Simulation summary

ZrRuSb in F-43m
functional: r2SCAN
a: 6.314 Å
crystal density: 8.286 g/cm³
average distance from each atom to its closest neighbor: 2.734 Å
separation of the closest pair of atoms: 2.734 Å

monoclinic C2Ge3Si8Sn3 in #5
functional: PBEsol
formation energy per atom: 0.28 eV per atom

monoclinic NbPtS2Se2 in #6
functional: r2SCAN+D3(BJ)
a: 5.929 Å
lattice constant b: 3.515 Å
c-axis lattice parameter: 5.935 Å
crystal density: 6.849 g/cm³
average distance from each atom to its closest neighbor: 2.457 Å
interaxial angle β in the conventional cell: 91.04 deg

monoclinic BrF2HgRb(110) surface in #11, film 3.9 angstroms in thickness
functional: PBEsol
calculated min. direct gap: 3.108 eV

tetragonal intermetallic SrAg2GaSn in #107, Zn-for-Ag substitution, 1 of 10 replaced
functional: r2SCAN
a: 4.637 Å
c-axis lattice parameter: 10.93 Å
average bond length at the dopant site (4 nearest neighbors): 2.653 Å
volume change per atom: -0.588 %

rhombohedral barium calcium bismuth bromide BaCaBiBr(10-11) surface in #166, film 9.0 angstroms in thickness
functional: r2SCAN+rVV10
surface formation energy: 0.55 J/m²

tetragonal Ga2S2Te in #109, Cl-for-Te substitution, 1 of 6 replaced
functional: r2SCAN
a: 7.194 Å
c-axis lattice parameter: 10.17 Å
average bond length at the dopant site (2 nearest neighbors): 2.367 Å
volume change per atom: 0.933 %

trigonal intermetallic Ru5RhPt2 in #156
functional: PET-OMAD-S (machine-learned potential)
formation energy per atom: 0.02 eV per atom

La3Co2In4 in P3, Hg substituting for In (next to 3 In and 6 La), 1 in 12
functional: r2SCAN
a: 7.995 Å
c-axis lattice parameter: 3.892 Å
average bond length at the dopant site (9 nearest neighbors): 3.205 Å
volume change per atom: 0.034 %

monoclinic PtSeTe in #12, Br-for-Te substitution, 1 of 12 replaced
functional: PBEsol
a: 12.23 Å
lattice constant b: 3.883 Å
c-axis lattice parameter: 6.729 Å
average bond length at the dopant site (3 nearest neighbors): 2.735 Å
volume change per atom: 0.072 %

orthorhombic intermetallic CaPtAl in #62
functional: r2SCAN
a: 7.135 Å
lattice constant b: 4.301 Å
c-axis lattice parameter: 7.782 Å
crystal density: 7.291 g/cm³
average distance from each atom to its closest neighbor: 2.700 Å
separation of the closest pair of atoms: 2.563 Å
expt.: a = 7.158, b = 4.285, c = 7.754 Å (293 K, diffraction, on the paper's own axes)

tetragonal intermetallic Np2Pt2In(100) surface in #127, film 3.8 angstroms in thickness
functional: r2SCAN
magnetic moment per atom: 1.70 μ_B/atom

monoclinic magnesium silver fluoride MgAgF4 in #14, neutral H interstitial, 24 atoms per supercell
functional: HSE12
DOS within ~0.4 eV of EF: 0.182 states/eV per atom

rhombohedral intermetallic Au2AgCuIn in #160
functional: r2SCAN
a: 2.978 Å
c-axis lattice parameter: 33.99 Å
crystal density: 12.97 g/cm³
average distance from each atom to its closest neighbor: 2.788 Å
separation of the closest pair of atoms: 2.673 Å

B2 RhZn(110) surface, film 10.5 angstroms in thickness
functional: HSE06
calculated band gap: 0.00 eV

orthorhombic lanthanum copper oxide LaCuO3(010) surface in #40, film 19.0 angstroms in thickness
functional: r2SCAN
electron affinity (EA): 4.04 eV

monoclinic intermetallic RuRh2Pt6(001) surface in #12, film 7.8 angstroms in thickness
functional: r2SCAN-L
E_vac − EF: 4.63 eV

C14 Ir2Mg(10-10) surface, film 4.5 angstroms in thickness
functional: r2SCAN
DOS within ~0.2 eV of EF: 0.668 states/eV per atom

cubic intermetallic TaMn4Rh in #216, vanadium-for-Mn substitution, 1 of 16 replaced
functional: r2SCAN
energy of substitution: -0.59 eV

trigonal barium zirconium palladium antimonide BaZrPd2Sb2(11-20) surface in #164, film 4.6 angstroms in thickness
functional: PET-OMAD-S (machine-learned potential)
surface formation energy: 0.95 J/m²

tetragonal intermetallic CaPt2Ga2 in #129, neutral Ca-site vacancy, 30 atoms per supercell
functional: HSE12s
DOS within ~0.4 eV of EF: 0.352 states/eV per atom

Fe2Si in P-3m1, (11-20) surface, 3.9 Å film
functional: PBEsol+SOC
magnetic moment per atom: 1.26 μ_B/atom

cubic BaO3Sn
functional: AM05
calculated largest energy gap near the Fermi level: 0.488 eV
calculated energy of the lowest unoccupied state relative to the highest occupied state: 0.488 eV
expt.: band gap = 3.1 eV (perovskite)

orthorhombic radium silver tin selenide RaAg2SnSe4 in #23
functional: HSE06
calculated largest energy gap near the Fermi level: 1.100 eV
calculated energy of the lowest unoccupied state relative to the highest occupied state: 1.100 eV

hexagonal strontium telluride SrTe in #194
functional: PBEsol
Voigt–Reuss–Hill shear modulus: 20.39 GPa
E_VRH: 51.30 GPa
c11: 55.21 GPa
c12: 25.55 GPa
c13: 20.78 GPa
c33: 75.11 GPa

tetragonal strontium palladium gold silicide SrPdAuSi2 in #119
functional: r2SCAN+rVV10
calculated band gap: 0.00 eV

tetragonal indium gallium aluminum nitride In2GaAlN4 in #111, Pb-for-Ga substitution, 1 of 4 replaced
functional: r2SCAN+SOC
energy of substitution: 3.51 eV

orthorhombic potassium thallium chloride K2TlCl3(001) surface in #71, film 13.3 angstroms in thickness
functional: HSE06
calculated band gap: 4.62 eV

monoclinic Al7As3InP5 in #8
functional: HSE06
calculated largest energy gap near the Fermi level: 2.052 eV
calculated energy of the lowest unoccupied state relative to the highest occupied state: 2.052 eV

tetragonal strontium rhodium cobalt silicide Sr2RhCoSi2 in #115
functional: HSE06
K0: 39 GPa

trigonal GaIn7S3Se5 in #156, P-for-S substitution (site 3 of 3), 1 of 12 replaced
functional: rVV10
net magnetic moment of the simulation cell (spin only): 0.924 Bohr magnetons
highest spin magnetic moment among all atomic sites: 0.204 Bohr magnetons

RuNi4 in I4/m
functional: HSE06
DOS within ~0.4 eV of EF: 0.721 states/eV per atom